DFT results

We ran HISS on a (101)-oriented U2SbN2 surface (space group I4/mmm) (7.3 Å film) (remark: doubtful: it includes the strain energy of another functional's geometry) and found that its specific surface energy is 0.98 J/m^2. When a (010)-oriented HfMoSb4 surface (space group Cm) (7.2 Å film) is calculated with DFT (LDA), the WF is 4.60 eV. Experiment gives Ba2La2CoTe2O12 (R-3) a saturation moment per atom of 0.1105 μB (powder, in a saturating field, 1.3 K, pulsed-field magnetisation). We ran r2SCAN+rVV10 on Ba2La2CoTe2O12 (space group R-3) and found that its net magnetization is 0.16 μB per atom. When Bi substituting for Se (site 3 of 3) in W3MoSe3Te5 (space group Cm) (1 in 6) is calculated with rVV10 (remark: doubtful: the moment doesn't fit the electron count, so bands are partly filled on this k-mesh), the total magnetization of the cell is 0.501 μ_B and the largest local spin magnetic moment μ_spin is 0.122 μ_B. We ran DFT-PBEsol on a (001)-oriented Zr2TaGe6 surface (space group C222) (20.8 Å film) and found that its density of states within about 0.2 eV of the Fermi energy is 0.374 states/eV per atom. In the lab, undoped Cu3AsS4 (Pmn21) shows a band gap of 1.24 eV. We ran DFT-HSE06 on P substituting for S (site 2 of 3) in enargite Cu3AsS4 (1 in 16) and found that its calculated widest DOS gap near the Fermi level E_F is 0.614 eV and its calculated energy gap between occupied and unoccupied states is 0.000 eV. When Na2In2AsP (space group P-1) is calculated with DFT-PBEsol, the E_form is -0.31 eV atom⁻¹. We ran LAK on AuSnAs (space group C2) (remark: doubtful: the gap is so narrow that the bands may be inverted) and found that its electron effective mass m* is 0.20 m_0. When the (001) surface of Fe5C2 (space group C2/c) (7.3 Å film) is calculated with DFT-HSE06, the calculated band gap is 0.00 eV. When a (0001)-oriented V3Ru2Fe2 surface (space group R-3m) (11.8 Å film) is calculated with SevenNet-0 (machine-learned potential), the specific surface energy is 2.75 J/m^2. We ran DFT-r2SCAN on a neutral Si-on-W antisite defect (3-fold site) in WTi2C2Si (space group P3m1) (48-atom cell) and found that its density of states within about 0.4 eV of the Fermi energy is 0.348 states/eV per atom. Experiment gives undoped TeO3 (VF3-type rhombohedral (phase I, beta-TeO3), R-3c) a band gap of 3.25 eV (powder). We ran r2SCAN0 on Au substituting for Te in TeO3 (space group R-3c) (12.5% Au) and found that its calculated widest DOS gap near the Fermi level E_F is 2.456 eV, its calculated energy gap between occupied and unoccupied states is 0.924 eV, its total magnetization of the cell is 1 μ_B and its largest local spin magnetic moment μ_spin is 0.171 μ_B. We ran PBEsol+DMFT on a (001)-oriented Mn2VS4 surface (space group C2/m) (5.2 Å film) and found that its maximum PM-phase persistent d-shell moment is 2.522 μ_B and its largest instantaneous d-shell magnetic moment is 2.977 μ_B. We ran r2SCAN+rVV10 on Nb substituting for Zr in a sheet of Hf2ZrS4Se2 (1 in 4) and found that its ionization potential (IP) is 5.68 eV. When Ta8CoNi3Al12 (space group R-3m) is calculated with DFT-r2SCAN, the E_form is -0.50 eV atom⁻¹. We ran SevenNet-l3i5 (machine-learned potential) on AlB2 (space group P6/mmm) and found that its atomic volume is 8.6 Å3/atom. When Zr3PtPd2Al3 (space group P-62m) is calculated with PET-OMat-S (machine-learned potential) (remark: doubtful: it relaxed to a cell whose proportions differ from the given one's by over 8%), the atomic volume is 17.9 Å3/atom. We ran DFT-PBEsol on an atomically thin sheet of PtSSe (space group Pm) (1 layer) and found that its calculated direct gap E_g,dir is 1.552 eV. We ran HSE12s on Nb3VSe8 (space group Imm2) and found that its calculated band gap is 0.00 eV. We ran DFT-PBEsol on the (010) surface of SrSn5Te6 (space group C2/m) (13.5 Å film) and found that its ionization potential (IP) is 4.69 eV. When Ga substituting for Ge (site 4 of 6) in SnGe3 (space group P-6m2) (1 in 36) is calculated with DFT-r2SCAN, the a is 4.166 Å, the lattice parameter c is 27.48 Å, the avg. dopant–NN distance (4 neighbors) is 2.580 Å and the relative variation of the volume per atom is -0.121 %. When a neutral Au-on-Ni antisite defect in RhNiAuIn (space group F-43m) (32-atom cell) is calculated with HSEsol, the density of states within about 0.4 eV of the Fermi energy is 0.277 states/eV per atom. When Pd11SiIn4 (space group Immm) (middle pair) is calculated with r2SCAN+SOC (remark: doubtful: it includes the strain energy of another functional's geometry), the pair binding energy (negative = bound) is -0.629 eV. We ran DFT-HSE06 on a (11-20)-oriented SrAg2SeTe surface (space group P3m1) (4.5 Å film) and found that its ionization potential (IP) is 5.06 eV. We ran r2SCAN+SOC on Cd substituting for Pd (site 3 of 3) in PtPd5GeSi2 (space group Amm2) (1 in 20) (remark: doubtful: it includes the strain energy of another functional's geometry) and found that its substitution energy E_sub is 1.07 eV. When the (11-20) surface of Pd2NiGe4 (space group R-3m) (3.9 Å film) is calculated with DFT-r2SCAN, the WF is 4.81 eV. When the (100) surface of MnFe8 (space group I4/mmm) (8.4 Å film) is calculated with DFT-PBEsol, the WF is 4.08 eV. When a sheet of SnGeTe3 (space group P-31m) (1 layer) is calculated with rVV10, the cleavage energy E_cl is 0.44 J/m^2. We ran DFT (LDA) on paramontroseite VO2 and found that its density of states within about 0.4 eV of the Fermi energy is 0.535 states/eV per atom, its spin polarisation of the electronic states near the Fermi level is 84.22 % and its largest local spin magnetic moment μ_spin is 1.119 μ_B. When a (110)-oriented Mg8Au3Sn2 surface (space group Cmmm) (7.6 Å film) is calculated with TM, the WF is 3.71 eV. When a neutral native S interstitial in AuCu2GaS4 (space group I-42m) (32-atom cell) is calculated with DFT-r2SCAN, the largest displacement of a host atom is 0.856 Å. We ran DFT-r2SCAN on Li substituting for V (site 1 of 3) in V5S8 (space group C2/m) (1 in 10) and found that its substitution energy E_sub is 0.11 eV.